Computed values

ordered In₀.₈Ga₀.₂Sb (Imm2) was studied in PET-OMAD-S (machine-learned potential), where its Debye temperature from elastic constants equals 196.6 K.

Within r2SCAN, wurtzite cadmium telluride is found to have an atomic volume of 35.3 Å^3/atom. As measured, CdTe (F-43m) has a volume of 34.01 Å³/atom (diffraction).

tsumoite (bismuth monotelluride) was studied in PET-OMat-S (machine-learned potential) (remark: doubtful: it includes the strain energy of another functional's geometry), where its formation energy per atom equals -0.17 eV atom⁻¹. Experiment gives it a formation enthalpy of -34 kJ/mol (298 K, EMF of concentration cells).

Within r2SCAN, ordered Ge₀.₃₇₅Si₀.₆₂₅ (Amm2) (uniaxially strained by -1.6% along [010]) is found to have an atomic volume of 20.9 Å^3/atom.

ordered Sn₀.₁₂₅Si₀.₈₇₅ (P4̄3m) (+0.5% biaxial strain parallel to (001)) was studied in PET-OMAD-S (machine-learned potential) (remark: without LO-TO splitting), where its ω_max(Γ) equals 474 cm-1.

Sr₃HfTiO₇ (I4mm) (-1% biaxial strain parallel to (110)) was studied in PET-OMAD-S (machine-learned potential), where its E_strain equals 2.366 meV atom⁻¹ and its mean biaxial stress (tension positive) equals -2.836 GPa.

Within PBEsol, InGaNSb (Pmm2) is found to have a ⟨vF⟩ of 7.237 10⁵ m/s.

wurtzite boron nitride (uniaxially strained by -1.6% along [112̄0]) was studied in GW (G₀W₀@PBE), where its computed band gap Eg equals 6.62 eV. Experimentally, unstrained BN (phase not stated) has a band gap of 6.0 eV (indirect).

Within PBE, ordered AlP₀.₅As₀.₅ (P3m1) (remark: doubtful) is found to have an electron effective mass m* of 0.33 m_e.

Within PBE0@PBE, ordered Mg₀.₅Zn₀.₅O (P3m1) (+3% (0001) biaxial strain, out-of-plane dimension fixed) is found to have a computed band gap Eg of 4.00 eV. Experimentally, Mg0.5Zn0.5O (alloy) has a band gap of 4.5 eV (film).

2H-molybdenum ditelluride (P6₃/mmc) (uniaxially strained by +1.5% along [112̄0]) was studied in rev-vdW-DF2, where its atomic volume equals 25.9 Å^3/atom. In experiments on unstrained MoTe2 (P63/mmc), the volume is 24.96 Å³/atom (diffraction).

Within LDA+U, GdNi5 (P6/mmm) (+3% uniaxial strain along [11-20]) is found to have a mean density of states in a window of roughly ±0.2 eV centred on EF of 1.153 states/eV per atom, a spin polarisation near the Fermi level of 16.33 % and a largest local magnetic moment (spin contribution) of 6.936 μ_B.

Within r2SCAN, Cs₄Si₃Se₃ (Fmm2) (in the Cs₄Si₃Te₃ lattice) is found to have a mean density of states in a window of roughly ±0.2 eV centred on EF of 0.305 states/eV per atom.

Within PBE, TaSiC2 (P63mc) (remark: without LO-TO splitting) is found to have an ω_max(Γ) of 692 cm-1.

Pb₂CuIn (P4/mmm) (in the Pt₂CuIn lattice) was studied in PBEsol, where its direction-averaged ρλ equals 6.314 10⁻¹⁶ Ω m², its resistivity–mean free path product in the basal plane equals 6.252 10⁻¹⁶ Ω m², its ρλ along the c-axis equals 6.441 10⁻¹⁶ Ω m² and its isotropic Poisson ratio (VRH) equals 0.430.

TaPt₃Se₈ (P2/m) (+3.6% (100) biaxial strain, out-of-plane dimension fixed) was studied in WC (remark: doubtful: the average over energy may be far from the value at the Fermi level itself, and can even change the other way), where its mean density of states in a window of roughly ±0.4 eV centred on EF equals 0.388 states/eV per atom.